DFT results

The (20-1) facet of Ti8C4O3 in C2/m was studied in RPA, on RPBE's structures, where its RPA adsorption energy of CO equals -2.55 eV.

A-site-ordered perovskite NdCu3Fe4O12 was studied in r2SCAN+U, where its mass density equals 6.14 g/cm3 and its E_compound − E_competing phases equals 21 meV per atom.

Within r2SCAN+rVV10, Rh2CuSb in Fm-3m (remark: the magnetic order is undecided) is found to have a max. atomic moment of 0.10 μB, a magnetisation μ0M of 0.04 T, an unsigned degree of spin polarisation at EF of 27 % and an energy advantage of parallel spin alignment over the best alternative arrangement of 1 meV per magnetic atom.

HoZn2 in Imma was studied in DFT-r2SCAN, where its average volume per atom equals 19 Å³/atom. Measurements on it find a volume of 19.97 Å³/atom (diffraction).

Within DFT-r2SCAN, the (01-11) facet of Sc2N in P-3m1 is found to have a work function φ of 3.4 eV.

GdMnAl4 in Cmcm was studied in DFT-r2SCAN, where its rms Fermi velocity equals 3.83 10⁵ m/s, its a-axis plasma energy ħω_p equals 3.87 eV, its b-axis plasma frequency equals 2.15 eV and its plasma frequency along the c axis equals 2.89 eV.

Within DFT-r2SCAN, barium zinc oxide in P3121 is found to have an Eb (hydrogenic donor) of 40.8 meV, a donor Bohr radius of 13.0 Å and a total (electronic + ionic) dielectric constant ε0 for screening of a point charge of 13.6.

Within HSE06+D3, In4GeSe4 in Pa-3 is found to have a theoretical direct band gap of 1.62 eV, a theoretical band gap in the presence of spin-orbit coupling of 1.50 eV, a mass density of 5.91 g/cm3 and an E_compound − E_competing phases of 7 meV per atom.